DFT results

AlAs6Ga6Sb in Cm, monoclinic; PET-OMat-S (machine-learned potential); shear modulus (Hill average) 36.48 GPa; Young's modulus (Hill average) 90.13 GPa; Poisson's ratio (Hill average) 0.235; Vickers hardness (empirical estimate) 5.509 GPa; longitudinal speed of sound in a polycrystal 4.643 km/s; transverse speed of sound in a polycrystal 2.732 km/s
C3Si2 in R3m, rhombohedral; PET-OMat-S (machine-learned potential); formation energy 0.44 eV/atom
α-Mg3Sb2; LAK; shear modulus (Hill average) 15.12 GPa; Young's modulus (Hill average) 40.61 GPa; elastic constant C11 78.61 GPa; elastic constant C12 37.46 GPa; elastic constant C13 18.03 GPa; vs experiment: shear modulus 15.7 GPa (resonant ultrasound spectroscopy), Young's modulus 41 GPa (approximate value)
GaIn2Te3 in P-3m1, trigonal; PET-OMAD-S (machine-learned potential); formation energy -0.27 eV/atom